Calculated properties

formula & symmetry & system & method & remark & result & observed \\
\hline
orthorhombic VSc$_{2}$AsO$_{8}$ & Amm2, #38 & - & evGW0@r2SCAN & - & onset of strong absorption (10 per μm) 6.826 eV; reflectance at 589 nm 8.721 %; refractive index at 589 nm 1.838; extinction coefficient at 589 nm 0.000; refractive index at 193 nm 2.310; extinction coefficient at 193 nm 0.012 & - \\
tetragonal Pd$_{9}$MnTa$_{2}$ & P4/mmm, #123 & - & r2SCAN meta-GGA & - & net moment 0.42 μB per atom & - \\
NaLuCo4O8 & F-43m & - & r2SCAN meta-GGA & - & calculated smallest direct gap 1.677 eV & - \\
Pt6InAl & P4/mmm & - & HSE06 hybrid DFT & - & density of states within about 0.2 eV of the Fermi level 0.570 states/eV per atom & - \\
rhombohedral ScSb$_{3}$Se$_{6}$ & R-3m, #166 & under biaxial strain of -1% in the (0001) plane & rev-vdW-DF2 & doubtful: the gap is so narrow that the bands may be crossed or inverted & calculated band gap 0.05 eV & - \\
trigonal zinc oxide & P3m1, #156 & under biaxial strain of +3.6% in the (0001) plane & TASK & - & calculated band gap 2.06 eV & unstrained ZnO (hexagonal, P63mc): band gap = 3.3 eV \\
NaTaO3 & Pnma & at 3 GPa & HISS & - & volume 12.3 Å³ per atom & NaTaO3 (Pnma) at ambient pressure: volume = 11.74 Å³/atom (diffraction) \\
rhombohedral AgTi$_{6}$Se$_{8}$ & R-3, #148 & - & DFT (PBEsol) & - & density of states within about 0.4 eV of the Fermi level 0.883 states/eV per atom; shear modulus (Hill average) 9.60 GPa; Young's modulus (Hill average) 27.23 GPa; elastic constant C11 61.77 GPa; elastic constant C12 40.60 GPa; elastic constant C13 49.72 GPa & - \\
A15 V$_{3}$Ge & - & - & r2SCAN meta-GGA & - & density of states within about 0.2 eV of the Fermi level 1.416 states/eV per atom & - \\
orthorhombic HMnOCl & Cmc2$_{1}$, #36 & - & GW (G0W0 from r2SCAN) & - & calculated band gap 4.89 eV & - \\
monoclinic HgAgKS$_{2}$ & C2/m, #12 & under biaxial strain of -3% in the (010) plane & HSE06 hybrid DFT & - & longest distance from Hg to its first shell of neighbours 2.539 Å; strain normal to the (010) plane 1.501 % & - \\
monoclinic Ti$_{2}$CN & C2/m, #12 & - & RPA@r2SCAN & - & energy of formation -1.38 eV per atom & - \\